* Tl2InGaSe4 (space group I-42m), uniaxial strain ε = +3% along [001]: DFT-PBE volume 29 Å³ per atom
* Zn3InGaO6 (space group R3m), at 12 GPa: PET-OMAD-S (machine-learned potential) volume 11 Å³ per atom
* Pb2ZnS3 (space group P-3m1): rSCAN (remark: doubtful: it includes the strain energy of another functional's geometry) formation energy -0.6 eV per atom
* Ti2WCu3 (space group P3m1), pressure: 15 GPa: DFT-PBEsol volume 13 Å³ per atom
* K2TaSbO6 (space group P4/mmm), uniaxial strain ε = +1% along [110]: rSCAN (remark: doubtful) hole mass (harmonic mean over directions) 1.225 m_e
* titanium(IV) oxide-II (space group Pbcn), +1% [001] uniaxial strain, lateral dimensions fixed: DFT-PBEsol energy relative to the unstrained cell 1.187 meV/atom, uniaxial stress, positive in tension 3.699 GPa
* CsLi2CuS2 (space group P-6m2): SevenNet-0 (machine-learned potential) formation energy -0.2 eV per atom
* Sc3In2N5 (space group R-3m), +2% uniaxial strain along [0001]: vdW-DF-C09 hole mass (harmonic mean over directions) 0.418 m_e
* BaCaTi2O6 (space group P4mm), (001) biaxial strain, ε_∥ = +3%, ε_⊥ = 0: MS2 computed band gap 2.0 eV
* Ba2LaRuO6 (space group P-1), pressure: 5 GPa: RPBE largest spin moment on one atom 1.929 μB [expt.: Ba2LaRuO6 (P-1) at ambient pressure: ordered moment = 1.96 μB (powder, for Ru, neutron diffraction)]
* WSeTe (space group Cm), (001)-plane biaxial strain: -1.6%: rVV10 mean electron effective mass 0.51 electron masses
* dolomite-type CaB2SnO6: optB88-vdW volume 11 Å³ per atom [expt.: volume = 10.96 Å³/atom (diffraction)]
* LiPdAl2 (space group Fm-3m): DFT-r2SCAN lowest optical phonon at the zone centre (negative if imaginary) 197.7 cm⁻¹
* Ga5P2As2Sb (space group I-4m2): GFN1-xTB (tight binding) lowest optical phonon at the zone centre (negative if imaginary) 35.62 cm⁻¹
* AgAuTe (space group Cmcm): PBEsol+D3(BJ) computed band gap 0.0 eV
* TiPdGe (space group P-62m), (0001)-plane biaxial strain: -1.5%: SevenNet-0 (machine-learned potential) volume 16 Å³ per atom [expt.: unstrained TiPdGe (P-62m): volume = 15.52 Å³/atom (293 K, diffraction)]
* Ta3Mo (space group P4/mmm), (001) biaxial strain, ε_∥ = -2.25%, ε_⊥ = 0: DFT (LDA) density of states within about 0.2 eV of the Fermi level 1.027 states/eV per atom, energy relative to the unstrained cell 29.68 meV/atom, mean in-plane stress, positive in tension -13.14 GPa
* Re3B (space group Cmcm): DFT-PBE longest distance from B to its first shell of neighbours 2.247 Å
* IrPtSi2 (space group P21/m), (010)-plane biaxial strain: +2%: DFT-r2SCAN density of states within about 0.2 eV of the Fermi level 0.167 states/eV per atom
* VSnSe4 (space group P2/m): DFT (LDA) density of states within about 0.4 eV of the Fermi level 0.579 states/eV per atom, largest spin moment on one atom 0.585 μB
* AlGaAs2 (space group P4/mmm): DFT-r2SCAN elastic constant C13 51.96 GPa, elastic constant C33 148.3 GPa, elastic constant C44 14.10 GPa, Poisson's ratio (Hill average) 0.360
* WMoAl10 (space group P312): DFT-PBEsol density of states within about 0.4 eV of the Fermi level 0.194 states/eV per atom
* SrSnF4 (space group R-3m): DFT-PBE (remark: doubtful: it includes the strain energy of another functional's geometry) formation energy -3.1 eV per atom
* InGaAlN3 (space group Cc), +0.8% uniaxial strain along [010]: PBE0 computed smallest direct gap 3.387 eV
* CaLu2CrO6 (space group R-3): LAK net magnetic moment 0.2 μB per atom
* MnPtTe2 (space group Pmma), uniaxial strain ε = -1% along [100]: PET-OMat-S (machine-learned potential) volume 22 Å³ per atom
* Hf2TiC3 (space group P-3m1), (0001)-plane biaxial strain: -0.75%: DFT-PBE density of states within about 0.2 eV of the Fermi level 0.145 states/eV per atom, energy relative to the unstrained cell 2.336 meV/atom, mean in-plane stress, positive in tension -4.051 GPa
* Te2MoO9 (space group P4/mmm): CHGNet 0.3.0 (machine-learned potential) lowest optical phonon at the zone centre (negative if imaginary) -142.5 cm⁻¹
* Li7Ag2N3 (space group R-3m), +5.4% shear strain between [1-100] and [0001]: DFT-PBE mean distance to the nearest neighbour 2.058 Å, shortest distance from Ag to its first shell of neighbours 2.098 Å, longest distance from Ag to its first shell of neighbours 2.103 Å
* Li2CdGeO4 (space group C2/m): PBE+D3(BJ) volume 10 Å³ per atom [expt.: Li2CdGeO4 (Pmn21): volume = 11.65 Å³/atom (diffraction)]
* Zr2S3Se (space group P3m1): DFT (LDA) (remark: doubtful: it includes the strain energy of another functional's geometry) formation energy -1.6 eV per atom
* RuTe2 (space group Pa-3): DFT-HSE06 computed band gap 0.7 eV [expt.: band gap = 0.39 eV (single crystal, optical absorption)]